Task: estimate the HSE06 result for Cd at the Ag position in chalcopyrite AgInS₂ [I-42d] (sublattice concentration 1/8).
Answer: calculated widest band gap in the vicinity of the Fermi level 1.267 eV and calculated E_gap (HOMO-LUMO) 0.000 eV
As measured, undoped AgInS2 (chalcopyrite, I-42d) has a band gap of 1.9 eV (298 K, low-temperature form).

Task: estimate the HSE06 result for neutral interstitial H in orthorhombic Tl₂Au₄S₃ [Pmmn] (36 atoms/cell).
Answer: calculated widest band gap in the vicinity of the Fermi level 1.676 eV and calculated E_gap (HOMO-LUMO) 0.000 eV
Measurements on undoped Tl2Au4S3 (phase not stated) find a band gap of 1.63 eV (direct).

Task: estimate the HSE06 result for Ca at the Mg position in zincblende MgSe (sublattice concentration 1/27).
Answer: calculated widest band gap in the vicinity of the Fermi level 3.636 eV and calculated E_gap (HOMO-LUMO) 3.636 eV
Experiment gives undoped MgSe (zinc blende, F-43m) a band gap of 4.05 eV (300 K).

Task: estimate the r²SCAN result for Cu at the Ti position in layered perovskite Sr₂TiO₄ (sublattice concentration 1/5).
Answer: calculated widest band gap in the vicinity of the Fermi level 1.552 eV and calculated E_gap (HOMO-LUMO) 0.271 eV
Measurements on undoped Sr2TiO4 (K2MgF4-type layered perovskite, I4/mmm) find a band gap of 3.46 eV (powder, diffuse reflectance spectroscopy).

Task: estimate the LC-ωPBE result for a neutral Tl self-interstitial in rhombohedral KScTl₂I₆ [R3] (30 atoms/cell) (remark: doubtful).
Answer: calculated widest band gap in the vicinity of the Fermi level 5.505 eV

Q: What does HISS give for V substituting for Mo in SrMoO4 [P21/c] (1 in 4) (remark: doubtful)?
A: The calculated widest band gap in the vicinity of the Fermi level is 3.706 eV.

Q: What does r²SCAN50 give for 1T-HfS2 [P-3m1]?
A: The calculated widest band gap in the vicinity of the Fermi level is 4.262 eV and the calculated E_gap (HOMO-LUMO) is 4.262 eV.
In the lab, HfS2 (P-3m1) shows a band gap of 1.96 eV.

Q: What does HISS give for Al substituting for In in InSiTe3 [P-31m] (1 in 6)?
A: The calculated widest band gap in the vicinity of the Fermi level is 1.298 eV and the calculated E_gap (HOMO-LUMO) is 1.298 eV.

Task: estimate the DD-r²SCANH result for triclinic In₂SiO₅ [P-1].
Answer: calculated widest band gap in the vicinity of the Fermi level 5.609 eV and calculated E_gap (HOMO-LUMO) 5.609 eV

Task: estimate the HSE06 result for rhombohedral PbCdSe₂ [R3m].
Answer: calculated widest band gap in the vicinity of the Fermi level 1.712 eV and calculated E_gap (HOMO-LUMO) 1.712 eV

Q: What does HSE06 give for Fe substituting for Ag in Ag2CO3 [P21/m] (1 in 12) (remark: doubtful: the moment doesn't fit the electron count, so bands are partly filled on this k-mesh)?
A: The calculated widest band gap in the vicinity of the Fermi level is 1.369 eV, the calculated E_gap (HOMO-LUMO) is 0.000 eV, the net spin magnetization integrated over the cell is 3.5 μ_B and the max. atomic spin moment ms is 3.513 μ_B.
Experiment gives undoped Ag2CO3 (monoclinic, P21/m) a band gap of 2.36 eV (powder, UV-vis diffuse reflectance).

Q: What does HSE06 give for a neutral Se vacancy defect in trigonal MnNiSe₂O₈ [P-3m1] (36 atoms/cell) (remark: not the ground state; doubtful)?
A: The calculated widest band gap in the vicinity of the Fermi level is 2.253 eV, the calculated E_gap (HOMO-LUMO) is 2.253 eV, the net spin magnetization integrated over the cell is 15 μ_B and the max. atomic spin moment ms is 3.894 μ_B.

Q: What does r²SCAN give for rhombohedral Ca₃ScCoO₆ [R-3c]?
A: The calculated widest band gap in the vicinity of the Fermi level is 2.440 eV and the calculated E_gap (HOMO-LUMO) is 2.440 eV.

Q: What does LDA give for S at the O position (4-fold site) in monoclinic KLaTi₂O₆ [C2/m] (sublattice concentration 1/18)?
A: The calculated widest band gap in the vicinity of the Fermi level is 2.876 eV and the calculated E_gap (HOMO-LUMO) is 2.876 eV.

Q: What does r²SCAN+rVV10 give for Zn at the C position in orthorhombic CN [Pnnm] (sublattice concentration 1/16) (remark: doubtful)?
A: The calculated widest band gap in the vicinity of the Fermi level is 1.893 eV.

Task: estimate the PBE0-1/3 result for a neutral Cd-on-Te antisite defect (next to 4 Hg) in tetragonal ordered Cd₀.₂Hg₀.₈Te [I-4] (30 atoms/cell).
Answer: calculated widest band gap in the vicinity of the Fermi level 0.966 eV
Experimentally, undoped Cd0.2Hg0.8Te (alloy, F-43m) has a band gap of 0.16 eV (298 K, optical absorption).

Task: estimate the HSE06 result for a neutral O vacancy defect (2-fold site) in monoclinic Sb₃O₄Cl [P2/c] (32 atoms/cell).
Answer: calculated widest band gap in the vicinity of the Fermi level 2.756 eV and calculated E_gap (HOMO-LUMO) 2.756 eV

Q: What does HSE06 give for S at the P position (site 1 of 2) in trigonal Al₃P₂Sb [P3m1] (sublattice concentration 1/18)?
A: The calculated widest band gap in the vicinity of the Fermi level is 0.842 eV and the calculated E_gap (HOMO-LUMO) is 0.000 eV.

Task: estimate the PBEsol result for Cl substituting for O (site 1 of 3) in La2HfO5 [C2/c] (10% Cl).
Answer: calculated widest band gap in the vicinity of the Fermi level 2.322 eV and calculated E_gap (HOMO-LUMO) 0.232 eV

Task: estimate the AM05 result for Mg3Cd2Zn3Se8 [Pm].
Answer: calculated widest band gap in the vicinity of the Fermi level 1.436 eV and calculated E_gap (HOMO-LUMO) 1.436 eV

Task: estimate the r²SCAN result for a neutral F interstitial in Mg2Zn2S3Te [P3m1] (32-atom cell) (remark: doubtful: the moment doesn't fit the electron count, so bands are partly filled on this k-mesh).
Answer: calculated widest band gap in the vicinity of the Fermi level 0.634 eV and calculated E_gap (HOMO-LUMO) 0.000 eV

Task: estimate the HSE06 result for a neutral Mn vacancy defect in orthorhombic MnGeO₃ [Cmcm] (30 atoms/cell) (remark: not the ground state).
Answer: calculated widest band gap in the vicinity of the Fermi level 2.110 eV, calculated E_gap (HOMO-LUMO) 0.335 eV, net spin magnetization integrated over the cell 23 μ_B and max. atomic spin moment ms 4.549 μ_B

Q: What does HISS give for a neutral Sn vacancy defect in a sheet of SnZnTe₂ (36 atoms/cell)?
A: The calculated widest band gap in the vicinity of the Fermi level is 1.886 eV.

Q: What does HSE06 give for Mg2Cd4S3Se3 [P3m1]?
A: The calculated widest band gap in the vicinity of the Fermi level is 2.068 eV and the calculated E_gap (HOMO-LUMO) is 2.068 eV.

Q: What does TM give for F at the N position in pyrite-type GeN₂ [Pa-3] (x_F = 12.5%)?
A: The calculated widest band gap in the vicinity of the Fermi level is 2.188 eV and the calculated E_gap (HOMO-LUMO) is 2.188 eV.

Q: What does vdW-DF-C09 give for BaTiO3 [C2221]?
A: The calculated widest band gap in the vicinity of the Fermi level is 2.016 eV and the calculated E_gap (HOMO-LUMO) is 2.016 eV.
Experimentally, BaTiO3 (P4mm) has a band gap of 3.2 eV.

Task: estimate the HSE06 result for P substituting for Sb (site 2 of 2) in Cs3RbAu2Sb2 [Pm] (1 in 8).
Answer: calculated widest band gap in the vicinity of the Fermi level 1.565 eV and calculated E_gap (HOMO-LUMO) 1.565 eV

Task: estimate the r²SCAN result for a neutral Al vacancy (site 1 of 2) in Ga3Al4N7 [C2/m] (42-atom cell) (remark: doubtful: the moment doesn't fit the electron count, so bands are partly filled on this k-mesh).
Answer: calculated widest band gap in the vicinity of the Fermi level 2.736 eV and calculated E_gap (HOMO-LUMO) 0.000 eV

Q: What does GW (G₀W₀@PBE) give for Pb at the Te position (site 1 of 5) in rhombohedral Ga₇Te₁₀ [R32] (sublattice concentration 1/20)?
A: The calculated widest band gap in the vicinity of the Fermi level is 0.824 eV.

Task: estimate the r²SCANh result for Pb at the In position in thortveitite-type In₂Si₂O₇ (sublattice concentration 1/6).
Answer: calculated widest band gap in the vicinity of the Fermi level 2.331 eV, calculated E_gap (HOMO-LUMO) 1.040 eV, net spin magnetization integrated over the cell 1 μ_B and max. atomic spin moment ms 0.290 μ_B

Task: estimate the r²SCAN result for monoclinic ordered Sn₀.₅Si₁.₅GeC [C2].
Answer: calculated widest band gap in the vicinity of the Fermi level 0.519 eV and calculated E_gap (HOMO-LUMO) 0.519 eV

Task: estimate the GW (G₀W₀@r²SCAN) result for Te at the Al position in orthorhombic Al₂O₃ [Pbcn] (x_Te = 12.5%).
Answer: calculated widest band gap in the vicinity of the Fermi level 1.613 eV and calculated E_gap (HOMO-LUMO) 1.491 eV
When undoped Al2O3 (phase not stated) is measured, the band gap is 8.9 eV.